Computed values

Crystal, Symmetry, System, Method, Result, measured
monoclinic MoTiSi4, "P2/c, No. 13", -, GGA-PBEsol, formation energy -0.59 eV/atom, -
Ti2NiAl3, Pmm2, -, EAM (force field), shear modulus (Hill average) 33.29 GPa; Young's modulus (Hill average) 88.36 GPa; Poisson's ratio (Hill average) 0.327; longitudinal speed of sound in a polycrystal 5.660 km/s; transverse speed of sound in a polycrystal 2.869 km/s; elastic Debye temperature 379.1 K, -
orthorhombic Sn4SSe3, "Pmm2, No. 25", -, rev-vdW-DF2, calculated smallest direct gap 0.365 eV, "Sn4SSe3 (alloy, Pnma): band gap 0.94 eV (300 K)"
orthorhombic GeS, "Pnma, No. 62", +2% biaxial strain in the (100) plane, GGA-PBEsol, hole mass (harmonic mean over directions) 0.490 m_e, "unstrained GeS (orthorhombic layered, Pnma): hole mass 1.59 m_e (along b, 77 K, ARPES)"